First-principles data

* GeSi5C6 in No. 156: GFN1-xTB (tight binding) mean atomic volume 11 Å^3/atom
* Al2RuWTi in No. 107, -1% uniaxial strain along [100]: LAK DOS within ~0.2 eV of E_F 0.636 states/eV per atom
* Ta2MoHg in Fm-3m: PET-OMat-S (machine-learned potential) lowest zone-centre optic mode frequency (negative when imaginary) 102.5 1/cm
* Cr4PbO9 in No. 13: PBE+U maximum local spin moment 2.960 Bohr magnetons
* rock salt CdTe, -0.5% biaxial strain in the (001) plane: GGA-PBE mean Fermi speed 4.969 10⁵ m/s, strain energy 0.384 meV per atom, mean in-plane stress σ_∥ (positive = tensile) -0.463 GPa
* Cd2AsBr in No. 156: PBE+D3(BJ) (remark: doubtful: it includes the strain energy of another functional's geometry) ΔE_f -0.3 eV per atom
* In2Co3Mn3 in No. 115: GGA-PBEsol DOS within ~0.2 eV of E_F 0.732 states/eV per atom, maximum local spin moment 3.192 Bohr magnetons
* SnSO4, 2D sheet: PW91 theoretical E_gap 4.4 eV
* InLa6Mg in No. 123: optB88-vdW DOS within ~0.2 eV of E_F 1.314 states/eV per atom
* AlIn4P5 in No. 160, -2% uniaxial strain along [0001]: vdW-DF-cx theoretical E_gap 1.2 eV [expt.: Al0.2In0.8P (P63mc): band gap 1.8 eV (nanostructure, 300 K, broad cathodoluminescence peak assigned to the shell)]
* PbGeSi4N8 in No. 6: GGA-PBE ΔE_f -0.4 eV per atom
* RbO3Br in No. 160: PET-MAD-S 1.6 (machine-learned potential) mean atomic volume 18 Å^3/atom